Computed values

Formula & Symmetry & Functional & Remark & Volume [Å3/atom] & measured \\
\hline
Mo6CoNiB6 & C2/m, No. 12 & GGA-PBEsol & - & 10.1 & - \\
BiSb3Se3Te3 & Cm, No. 8 & PBE+D3(BJ) & - & 29.3 & - \\
rock-salt NaF & - & GGA-PBEsol & - & 12.4 & volume 12.44 Å³/atom (303 K, diffraction) \\
ThPd2Si2 & I4/mmm, No. 139 & DFT-LDA & - & 17.1 & - \\
BaCr2As2 & I4/mmm, No. 139 & PET-OMat-S (machine-learned potential) & not the ground state & 22.1 & - \\
Mo2Se3Te & Cm, No. 8 & DFT-LDA & - & 21.0 & - \\
ZrNb3C4 & R-3m & PET-OMAD-S (machine-learned potential) & - & 11.4 & - \\
GaAlS3 & Cc, No. 9 & GGA-PBEsol & - & 21.3 & - \\
YTaO4 & P21/c, No. 14 & GGA-PBEsol & - & 13.0 & YTaO4 (P2/c): volume 12.21 Å³/atom (diffraction) \\
PbSnCl4 & R-3m, No. 166 & GGA-PBE & - & 28.7 & - \\
L10 NiCu & - & GGA-PBE & - & 11.3 & - \\
pyrite-type OsS2 & - & GGA-PBEsol & - & 14.7 & volume 14.79 Å³/atom (diffraction) \\
In4As3P & P-43m, No. 215 & GFN1-xTB (tight binding) & - & 27.7 & - \\
Al2B4PN5 & C222 & MACE-MPA-0 (machine-learned potential) & - & 8.5 & - \\
ScTaO4 & C2/m, No. 12 & r²SCAN & - & 13.8 & - \\
L10 PdPt & - & PET-OMAD-S (machine-learned potential) & - & 14.7 & - \\
alpha-Sn & Fd-3m, No. 227 & MACE-MPA-0 (machine-learned potential) & - & 35.8 & volume 34.19 Å³/atom (diffraction) \\
Pb4SeS3 & Pm-3m, No. 221 & PET-OMAD-S (machine-learned potential) & - & 26.4 & - \\
IrPt3 & Pm-3m, No. 221 & GGA-PBE & - & 15.3 & - \\
Sn2PbCdSeTe3 & Pmmm & MACE-MPA-0 (machine-learned potential) & - & 31.0 & - \\
corundum-type Ti2O3 & - & GGA-PBE & - & 10.5 & volume 10.53 Å³/atom (diffraction) \\
InAlPSb & R3m & SevenNet-l3i5+D3(BJ) (machine-learned potential) & - & 27.5 & - \\
HfGeO4 & Cmmm, No. 65 & GGA-PBE & - & 11.4 & HfGeO4 (I41/a): volume 10.34 Å³/atom (diffraction) \\
WMoN2 & P3m1 & DFT-LDA & - & 9.7 & - \\